DFT results

| crystal | symmetry | case | functional | result | experimental value |
|---|---|---|---|---|---|
| CaCu5 | P6/mmm, hexagonal | - | PET-OMAD-S (machine-learned potential) | cell volume per atom 14.5 Å³/atom | - |
| delta-HAlO2 | Pmn21, orthorhombic | - | r2SCAN+rVV10 | harmonic average of the effective mass of holes over crystal directions 1.179 m_e | - |
| Al3GaAs4 | P-43m | - | PET-OMAD-S (machine-learned potential) | polycrystalline longitudinal sound velocity 5.311 km s⁻¹; polycrystalline shear wave velocity 3.000 km s⁻¹; θ_D from elastic constants 350.0 K | - |
| ordered Mg0.75Cd0.25Te | P-43m, cubic | - | PBE+D3 | harmonic average of the effective mass of holes over crystal directions 0.357 m_e | - |
| ordered Sr1.5Ca0.5ZnN2 | Amm2, orthorhombic | - | PBEsol | G_H 38.73 GPa; modulus of elasticity (Hill average) 99.08 GPa; frequency of the highest optical mode at Γ in the computed cell 679.3 1/cm; ΔE_mix vs. I4/mmm Ca2ZnN2 and I4/mmm Sr2ZnN2 19.21 meV atom⁻¹; Voigt-Reuss-Hill Poisson ratio ν_VRH 0.279; polycrystalline longitudinal sound velocity 5.284 km s⁻¹ | - |
| WMoSi | F-43m, cubic | - | RPBE | density of states within about 0.2 eV of the Fermi energy 0.731 states/eV per atom; Fermi velocity averaged over the Fermi surface 4.996 10⁵ m/s | - |
| ZrTi2B6 | R-3m, rhombohedral | - | PBEsol | ΔE_f -1.07 eV per atom | - |
| ordered K0.25Na0.75I | Pm-3m, cubic | - | HSE06 | theoretical band gap E_g 4.60 eV | - |
| AuAg2Sn | P-6m2, hexagonal | - | PBEsol | ΔE_f 0.06 eV per atom | - |
| Al6P5N | P31m | - | PBE | ΔE_f -0.68 eV per atom | - |
| ZrVC2 | R3m, rhombohedral | - | MACE-MPA-0 (machine-learned potential) | G_H 51.68 GPa; modulus of elasticity (Hill average) 141.5 GPa; elastic stiffness constant C11 250.2 GPa; elastic stiffness constant C12 152.7 GPa; elastic stiffness constant C13 128.4 GPa; elastic stiffness constant C33 308.7 GPa | - |
| NaSbF6 | Fm-3m, cubic | at a pressure of 2.5 GPa | GLLB-SC | theoretical minimum direct band gap 9.758 eV | - |
| ordered In0.5Ga0.5N | P3m1, trigonal | - | PBE0 | theoretical band gap E_g 2.11 eV | In0.5Ga0.5N (alloy, wurtzite, P63mc): band gap = 1.75 eV (film, 295 K, optical absorption) |
| WSiN2 | P3m1 | - | PBEsol | bulk modulus K 299 GPa | - |
| NaCl-type BaS | - | under biaxial strain of +1% in the (001) plane, other dimensions fixed | r2SCAN | nearest-neighbor distance averaged over all atoms 3.211 Å; shortest Ba nearest-neighbour distance 3.211 Å; longest Ba–neighbour distance in the first coordination sphere 3.243 Å | - |
| rhombohedral YOF | R-3m | - | WC | theoretical minimum direct band gap 4.973 eV | band gap = 7.2 eV (powder) |
| wurtzite BeO | P63mc | - | HSE06@PBE | theoretical band gap E_g 9.51 eV | band gap = 10.6 eV (wurtzite) |
| NaIn | Fd-3m, cubic | - | PET-OMat-S (machine-learned potential) | G_H 9.32 GPa; modulus of elasticity (Hill average) 24.43 GPa; elastic stiffness constant C11 27.09 GPa; elastic stiffness constant C12 18.77 GPa; elastic stiffness constant C44 15.84 GPa; Voigt-Reuss-Hill Poisson ratio ν_VRH 0.311 | - |
| RuSe2 | P42/mnm | - | r2SCAN | density of states within about 0.2 eV of the Fermi energy 0.450 states/eV per atom | - |
| Ti2AlC MAX phase | - | - | PBE | ΔE_f -0.75 eV per atom | - |
| body-centered cubic Ta | - | - | PBEsol | a-axis lattice constant 3.280 Å; density 17.03 g/cc; nearest-neighbor distance averaged over all atoms 2.841 Å; shortest Ta nearest-neighbour distance 2.841 Å; longest Ta–neighbour distance in the first coordination sphere 2.841 Å | a = 3.303 Å (293 K, X-ray diffraction), density = 16.69 g/cm³ (298 K) |
| Sr | Fm-3m | - | PBEsol | cell volume per atom 51.8 Å³/atom | volume = 56.32 Å³/atom (diffraction) |
| Ca2Bi | I4/mmm | - | PET-OMAD-S (machine-learned potential) | G_H 23.74 GPa; modulus of elasticity (Hill average) 57.16 GPa; elastic stiffness constant C11 57.59 GPa; elastic stiffness constant C12 15.88 GPa; elastic stiffness constant C13 15.21 GPa; elastic stiffness constant C33 85.75 GPa | - |
| ZnSe | - | uniaxial strain ε = -2% along [001] | Stillinger-Weber (force field) | cell volume per atom 22.6 Å³/atom | unstrained ZnSe (F-43m): volume = 22.55 Å³/atom (diffraction) |